Computed values

According to MS2, ZrTiSiGe (Pm) (at 12 GPa) has a calculated VBM–CBM gap of 0.00 eV.

At the HSE06 level, hexagonal Zn4InScO7 (P6_3/mmc) (in the Zn4InGaO7 lattice) shows a calculated VBM–CBM gap of 3.00 eV.

According to HSE06, orthorhombic PbSnO3 (Cmcm) has a calculated VBM–CBM gap of 2.99 eV. In experiments on PbSnO3 (Fd-3m), the band gap is 2.8 eV (powder, UV-vis diffuse reflectance).

At the TPSS level, orthorhombic Ni5PdGe2Si (Amm2) (at 3 GPa) shows a calculated VBM–CBM gap of 0.00 eV.

At the PBE+SOC level, a two-dimensional (2D) nanosheet of VReS4 (in the MoReS4 lattice) shows a calculated VBM–CBM gap of 1.06 eV.

At the r2SCAN+D3(BJ) level, orthorhombic SiPBr (Ima2) (+3% strain along [001], no Poisson relaxation) shows a calculated VBM–CBM gap of 1.27 eV.

According to HSE06+D3(BJ)-ATM, monoclinic ZrTiN2O (Cc) ((001) biaxial strain, ε∥ = -3%, ε⊥ = 0) has a calculated VBM–CBM gap of 2.73 eV.

According to PBE, a two-dimensional (2D) nanosheet of ordered In0.5Ga0.5S (in-plane strain: +2%, biaxial) has a calculated VBM–CBM gap of 1.42 eV.

According to PBEsol, spinel CdIn2O4 (Fd-3m) (-1.5% biaxial strain in the (001) plane) has a calculated VBM–CBM gap of 1.00 eV.

According to r2SCANh, trigonal GaAl2P3 (P3m1) has a calculated VBM–CBM gap of 2.40 eV.

According to PBEsol, hexagonal W2MoC3 (P-6m2) (+1% [11-20] uniaxial strain) has a calculated VBM–CBM gap of 0.00 eV.

According to HSE06, rhombohedral GeC (R3m) has a calculated VBM–CBM gap of 2.83 eV.

According to GLLB-SC, tetragonal Zr2GeSiO8 (P-4m2) (biaxial ε∥ = +3%, (100) plane) has a calculated VBM–CBM gap of 8.32 eV.

At the HSE06@PBE level, calcite-type GaBO3 (biaxial ε∥ = -1.2%, (0001) plane) shows a calculated VBM–CBM gap of 6.25 eV.

At the HSE06@PBE level, Mg2HgZn3S6 (P3m1) shows a calculated VBM–CBM gap of 2.01 eV.

At the HSE06+D3(BJ) level, Al4PAs3 (Cm) shows a calculated VBM–CBM gap of 2.14 eV.

At the PW91 level, cubic PbCaZrTiO6 (F-43m) shows a calculated VBM–CBM gap of 2.50 eV.

According to PBE+D3(BJ), monoclinic ordered Ge0.75Si0.25O2 (P2/m) (+1.6% strain along [001], no Poisson relaxation) has a calculated VBM–CBM gap of 1.68 eV.

At the HSEsol level, orthorhombic-II ZrO2 shows a calculated VBM–CBM gap of 4.37 eV. In the lab, ZrO2 (phase not stated) shows a band gap of 5.8 eV (indirect).

At the LDA level, C (Fd-3m) shows a calculated VBM–CBM gap of 4.17 eV. Measurements on C (Fd-3m) find a band gap of 5.47 eV (diamond II).

According to LDA, orthorhombic HfZr2TiO8 (Pmm2) has a calculated VBM–CBM gap of 1.76 eV.

According to PBE, CdHgSe2 (P3m1) (-1% biaxial strain in the (0001) plane) has a calculated VBM–CBM gap of 0.00 eV.

According to GLLB-SC, monoclinic B4AlSbAs4 (Cm) (shear strain of +3% between the [010] and [001] directions) has a calculated VBM–CBM gap of 1.02 eV.

According to PBE, tetragonal RuNiAl2 (P4/mmm) ((001) biaxial strain, ε∥ = +1.6%, ε⊥ = 0) has a calculated VBM–CBM gap of 0.00 eV.

At the PBEsol level, α-Ti3Au shows a calculated VBM–CBM gap of 0.00 eV. In experiments on Ti3Au (A15, Pm-3n), the band gap is 0 eV (a metal, no gap).

According to PBE+rVV10L, a two-dimensional (2D) nanosheet of WMoS2Se2 (in-plane strain: +3.2%, biaxial) has a calculated VBM–CBM gap of 1.04 eV.

At the mBJ level, cubic ZrSiO4 (F-43m) shows a calculated VBM–CBM gap of 6.54 eV. As measured, ZrSiO4 (body-centred tetragonal, I41/amd) has a band gap of 6.5 eV (approximate experimental value).

According to TPSS, BC2P (P2221) has a calculated VBM–CBM gap of 0.74 eV.

At the WC level, a sheet of Nb4SiSe4 (on the lattice of Nb4SiTe4) shows a calculated VBM–CBM gap of 0.00 eV.

At the PBE level, orthorhombic In3PAsSb (Imm2) shows a calculated VBM–CBM gap of 0.00 eV.

At the PW91 level, rock-salt BaS (Fm-3m) shows a calculated VBM–CBM gap of 2.14 eV. When it is measured, the band gap is 3.88 eV.

At the GW (G0W0 from PBE) level, GeSiO4 (P-421m) shows a calculated VBM–CBM gap of 4.97 eV.